First-principles data

We ran MACE-MPA-0 (machine-learned potential) on Ba<sub>2</sub>LaTaO<sub>6</sub> (C2/m) and found that its V/N is 16.6 Å³ per atom.

We ran r2SCAN on FePI (Pmn2<sub>1</sub>) and found that its V/N is 18.3 Å³ per atom.

In the lab, unstrained Na2MoO4 (Fd-3m) shows a volume of 13.50 Å³/atom (298 K, diffraction). We ran r2SCAN on spinel Na<sub>2</sub>MoO<sub>4</sub> (+1% [001] uniaxial strain) and found that its V/N is 13.4 Å³ per atom.

We ran MACE-MPA-0 (machine-learned potential) on TaW<sub>3</sub>C<sub>2</sub>N<sub>2</sub> (Pmm2) (+2% biaxial strain parallel to (001)) and found that its V/N is 10.6 Å³ per atom.

When Cd3B2Ge3C2 (P-6m2) (at 3 GPa) is calculated with r2SCAN, the V/N is 15.2 Å³ per atom.

When SnGeSi<sub>6</sub> (P1) (P1 atomic arrangement with 67% mixed pairs) is calculated with GFN1-xTB (tight binding), the V/N is 23.2 Å³ per atom.

When MoAg (Cmmm) (+1% [001] uniaxial strain) is calculated with PET-OMAD-S (machine-learned potential), the V/N is 15.8 Å³ per atom.

We ran PBEsol on HfVS<sub>4</sub> (Pc) and found that its V/N is 18.0 Å³ per atom.

We ran r2SCAN on Cs<sub>4</sub>Ge<sub>3</sub>S<sub>3</sub> (Fmm2) and found that its V/N is 36.9 Å³ per atom.

We ran PBE on ErCoGe (Pnma) and found that its V/N is 17.1 Å³ per atom.

When B2 AlCo (Pm-3m) is calculated with MACE-MPA-0 (machine-learned potential), the V/N is 11.6 Å³ per atom.

We ran PBEsol on CaSnPbCl<sub>6</sub> (P312) and found that its V/N is 29.1 Å³ per atom.